Computed values

crystal	symmetry	case	method	result	measured
InGaAl2O6	R3	-	HSE06@PBE	calculated VBM–CBM gap 4.77 eV	-
rhombohedral ordered Ge$_{0.25}$Si$_{0.75}$	No. 160	+2.4% uniaxial strain along [0001]	PET-OMat-S (machine-learned potential)	average volume per atom 21.5 A^3/atom	-
rhombohedral cadmium metastannate	No. 155	+1% biaxial strain in the (11-20) plane	DFT-PBE	lattice parameter a 5.681 Å; lattice constant c 14.78 Å; mass density 6.804 g/cm3; average nearest-neighbor distance 2.140 Å; shortest Cd–neighbor distance in the first coordination shell 2.225 Å; longest Cd bond length in the first coordination shell 2.554 Å	unstrained CdSnO3 (perovskite type, Pnma): density = 7.615 g/cm³ (X-ray cell volume)
B2 nickel monoaluminide	-	-2% biaxial strain in the (110) plane	DFT-PBEsol	average volume per atom 11.4 A^3/atom	unstrained NiAl (Pm-3m): volume = 11.96 Å³/atom (diffraction)